{"compound": "Sn2GeMgO4", "system": "sheet, +1.6% uniaxial strain along a shortest lattice vector", "method": "HSE06@PBE", "calculated band gap [eV]": 3.29}
{"compound": "trigonal PdSeTe", "space_group": "P3m1", "method": "PBE+D3(BJ)", "length of lattice vector a [Å]": 3.903, "lattice constant c [Å]": 4.852, "ρ [g/cm^3]": 8.119, "average nearest-neighbor distance [Å]": 2.612}
{"compound": "CdZnO2", "space_group": "P-4m2", "system": "-0.75% uniaxial strain along [100]", "method": "DFT (PBE)", "energy difference ΔE with respect to the unstrained lattice [meV per atom]": 0.221, "uniaxial stress (tension positive) [GPa]": -0.610}
{"compound": "tetragonal Al8CrLu2", "space_group": "P4/mmm", "method": "DFT (PBE)", "magnetization M [Bohr magnetons per atom]": 0.00}
{"compound": "hexagonal pentaniobium trisilicide (Nb5Si3)", "space_group": "P63/mcm", "system": "at 8 GPa", "method": "DFT (PBE)", "relative volume change [%]": -3.882}
{"compound": "tetragonal AgHf2", "space_group": "I4/mmm", "system": "+3% biaxial strain in the (001) plane", "method": "DFT-LDA", "atomic volume [Å^3/atom]": 19.6}
{"compound": "IrPtNi6Si8", "space_group": "Pm", "method": "MACE-MPA-0 (machine-learned potential)", "remark": "without LO-TO splitting", "maximum zone-center phonon frequency (no LO-TO splitting) [cm⁻¹]": 395}
{"compound": "15R-carborundum", "system": "-0.75% biaxial strain in the (0001) plane", "method": "BLYP", "hole conductivity effective mass (directional harmonic mean) [m_e]": 0.754, "lab value": "SiC (6H, P63mc): hole mass 1 m_e (p-type, Hall measurements)"}
{"compound": "half-Heusler TiNiSn", "space_group": "F-43m", "system": "+2.25% biaxial strain in the (001) plane", "method": "SevenNet-0+D3(BJ) (machine-learned potential)", "remark": "without LO-TO splitting", "maximum zone-center phonon frequency (no LO-TO splitting) [cm⁻¹]": 223, "lab value": "unstrained TiNiSn (F-43m): highest zone-centre phonon 255 cm⁻¹ (Raman spectroscopy)"}
{"compound": "monoclinic CdMnSe2", "space_group": "Cm", "system": "+1.6% biaxial strain in the (010) plane", "method": "PBEsol0", "calculated band gap [eV]": 2.73}
{"compound": "tetragonal O5VW", "space_group": "I4mm", "method": "revPBE", "atomic volume [Å^3/atom]": 17.1}
{"compound": "B2 RuTi", "system": "+3.6% biaxial strain in the (111) plane", "method": "DFT (PBE)", "remark": "without LO-TO splitting", "maximum zone-center phonon frequency (no LO-TO splitting) [cm⁻¹]": 224}
{"compound": "CaF2-type nickel disilicide", "method": "DFT (PBEsol)", "remark": "without LO-TO splitting", "maximum zone-center phonon frequency (no LO-TO splitting) [cm⁻¹]": 330}
{"compound": "tetragonal MgTe2Zn", "space_group": "P-4m2", "method": "DFT (PBEsol)", "remark": "without LO-TO splitting", "maximum zone-center phonon frequency (no LO-TO splitting) [cm⁻¹]": 275}
{"compound": "orthorhombic AlAsIn3Sb3", "space_group": "Pmmm", "method": "DFT-LDA", "formation energy [eV/atom]": -0.03}
{"compound": "trigonal Co2MoRh", "space_group": "P3m1", "method": "SevenNet-0 (machine-learned potential)", "remark": "without LO-TO splitting", "maximum zone-center phonon frequency (no LO-TO splitting) [cm⁻¹]": 247}